formula & space group & case & method & remark & result & experiment \\
\hline
Ga4Sb3P & P-43m & - & r²SCAN & - & bulk modulus K 60 GPa & - \\
LaCeBr6 & P-6 & -1.5% uniaxial strain along [0001] & PBE & doubtful & total energy per atom referenced to zero strain 0.479 meV per atom & - \\
MnBi2Te4 & R-3m & +3% uniaxial strain along [11-20] & PBE+D3(BJ) & not the ground state & V/N 30.8 Å³/atom & unstrained MnBi2Te4 (R-3m): volume 31.69 Å³/atom (diffraction) \\
PbHgI4 & P3m1 & - & PBEsol+D3 & - & formation enthalpy -0.91 eV atom⁻¹ & - \\
TiVGeSi3 & C2 & - & PBE & - & min. Ti–1NN distance 2.542 Å; longest Ti bond length in the first coordination shell 2.816 Å & - \\
ordered ZnSn0.5Si0.5O3 & R3 & +3% biaxial strain in the (0001) plane, other dimensions held & HSE06@PBE & - & calculated minimum vertical band gap 3.458 eV & - \\
ordered Ge0.1Si0.9 & Cm & at 6 GPa & PBEsol & doubtful & electron effective mass 0.25 mₑ & - \\
Y2ScAlO6 & P-6m2 & at 1.5 GPa & PBEsol & - & V/N 12.4 Å³/atom & - \\